DFT results

When tetragonal CaNi2Si2 (space group I4/mmm) (at the lattice parameters of LaNi2Si2) is calculated with r²SCAN, the N(E) within ~0.2 eV of E_F is 0.568 states/eV per atom, the direction-averaged ω_p is 5.469 eV, the intraband plasma frequency ω_p (E ∥ ab) is 5.511 eV, the Drude plasma frequency for light polarized along c is 5.384 eV, the orientationally averaged ρλ figure of merit is 9.757 10⁻¹⁶ Ω m² and the product of resistivity and electron mean free path in the ab plane is 9.089 10⁻¹⁶ Ω m². When HfNbTiN3 (space group I4mm) is calculated with PBEsol, the volume is 10.5 Å3/atom. We ran PBEsol on rhombohedral InBPSb (space group R3m) ((0001)-plane biaxial strain: -1.5%) (remark: doubtful: the gap is so narrow that the bands may be inverted) and found that its electron effective mass m* is 0.31 m₀. When tetragonal Al2BP3 (space group I-4m2) (uniaxial [100] strain of -0.5%) is calculated with optB86b-vdW, the theoretical band gap is 0.82 eV. When tetragonal W2N (space group I41/amd) (at the lattice parameters of Ti2N) is calculated with PET-OMat-S (machine-learned potential), the frequency of the lowest Γ-point optical mode (negative values denote imaginary frequencies) is -299.4 cm-1. When cubic ordered RbI0.25Br0.75 (space group Pm-3m) is calculated with HSEsol, the theoretical band gap is 5.13 eV. When trigonal SrAlSiH (space group P3m1) is calculated with PBEsol, the a-axis lattice constant is 4.204 angstrom, the c-axis lattice parameter is 4.796 angstrom, the ρ is 3.251 g/cc and the mean nearest-neighbour (NN) spacing is 2.114 angstrom. Measurements on it find a = 4.214, c = 4.952 Å (powder). We ran LDA on trigonal CaMg2N2 (space group P-3m1) ((0001)-plane biaxial strain: -2.4%) and found that its strain energy E_s is 13.42 meV atom⁻¹ and its direction-averaged in-plane stress σ_ip (positive for tension) is -7.268 GPa.